* Al2 Mg1 (P-3m1), neutral magnesium vacancy (VMg), 24-atom cell: revPBE electronic DOS in a window of about ±0.4 eV centered on the Fermi energy 0.430 states/eV per atom
* Ga1 O8 P2 Sc1 (P-4): GGA-PBEsol ρ 2.450 g/cc, ⟨d_NN⟩ 1.599 Å, lattice constant a 5.171 Å, c lattice constant 7.720 Å, mean interatomic distance between scandium and its 4 nearest neighbouring atoms 1.954 Å, mean interatomic distance between gallium and its 4 nearest neighbouring atoms 1.828 Å
* Co1 Cr4 Mg1 O8 (F-43m): r²SCAN (remark: not the ground state) lattice constant a 8.357 Å
* CuAlCr4S8 (I-4m2), Ni substituting for Cr, 1 in 8: PET-OMat-S (machine-learned potential) substitution energy 1.47 eV
* Ge5Si2C (P3m1), (11-20) surface, 3.8 Å film: DFT-LDA ionization potential (IP) 4.96 eV
* Cd1 S4 Se1 Zn4 (Cm), neutral cadmium-on-zinc antisite (CdZn) (site 3 of 4), 30-atom cell: HSE06@PBE theoretical widest band gap in the vicinity of the Fermi level 1.586 eV, theoretical occupied-unoccupied gap 1.586 eV
* Cu7 Zn1 (P2/m), cadmium dopant on a copper site (CdCu) (site 1 of 5), 1 in 28: r²SCAN (remark: doubtful: it includes the strain energy of another functional's geometry) substitution energy 0.71 eV
* Bi1 Ca1 F1 S2 (P4/nmm), atomically thin sheet, 1 layer: r2SCAN+D3(BJ)-ATM average electron effective mass 0.11 m0
* Ag3 Pd1 (P-6m2), (11-20) surface, 7.0 Å film: r²SCAN ⟨d_NN⟩ 2.761 Å, vertical distance between the film's topmost and bottommost nuclei 5.696 Å, separation of the closest pair of atoms 2.629 Å
* 3R-WS2, atomically thin sheet, 2 layers: PBE0@PBE (remark: doubtful) EA 3.22 eV
* Ga2 In2 Se3 Te1 (Fmm2): PET-OMAD-S (machine-learned potential) E_f -0.41 eV per atom
* Ni1 Pt1 Si2 (Pmc2_1): DFT-LDA lattice constant a 3.420 Å, b-axis length 5.736 Å, c lattice constant 5.325 Å, ρ 9.856 g/cc, ⟨d_NN⟩ 2.298 Å, separation of the closest pair of atoms 2.275 Å
* In2Bi (P-6m2): PET-MAD-S 1.6 (machine-learned potential) volume per atom 28.7 Å³ per atom
* Sn2S3Te (Ima2), neutral O interstitial, 24-atom cell: r²SCAN largest displacement of a host atom 0.626 Å
* Mn1 Ni6 O8 (R-3m): GGA-PBE largest local magnetic moment (spin contribution) 2.474 μ_B
* YGe3 (Cmcm), (001) surface, 3.9 Å film: r²SCAN work function φ 4.41 eV
* hexagonal Rb3Sb, germanium dopant on an antimony site (GeSb), 1 in 6: GGA-PBEsol lattice constant a 6.276 Å, c lattice constant 11.20 Å, mean dopant–neighbour distance over the 11 closest atoms 3.918 Å, relative change in mean atomic volume 0.263 %
* Mo1 S8 W3 (Cm): HSE theoretical direct gap E_g,dir 1.727 eV; vs experiment: Mo0.25W0.75S2 (alloy, P63/mmc): band gap 2.27 eV (1 layer, 300 K, scanning tunnelling spectroscopy)
* Mo1 Se2 Ta1 Te2 (P3m1), neutral selenium vacancy (VSe) (next to 3 Mo), 24-atom cell: rev-vdW-DF2 electronic DOS in a window of about ±0.4 eV centered on the Fermi energy 0.571 states/eV per atom
* Zr2TiSe6 (C2/m), sheet, 2 layers: rev-vdW-DF2 electronic DOS in a window of about ±0.2 eV centered on the Fermi energy 0.162 states/eV per atom
* As2 Fe2 Li1 Zn1 (Pmma), (110) surface, 5.8 Å film: GGA-PBEsol (remark: doubtful) ⟨d_NN⟩ 2.367 Å, vertical distance between the film's topmost and bottommost nuclei 5.086 Å, separation of the closest pair of atoms 2.239 Å
* beta-GaS (P6_3/mmc), atomically thin sheet, 4 layers: DFT-LDA ionization potential (IP) 5.89 eV; vs experiment: GaS (P63/mmc): ionisation energy 6.5 eV
* Al1 As2 In2 Sb1 (P3m1): GGA-PBEsol E_f -0.18 eV per atom
* Sr2OS (R-3m), (11-20) surface, 3.9 Å film: GGA-PBE specific surface energy 0.58 J/m2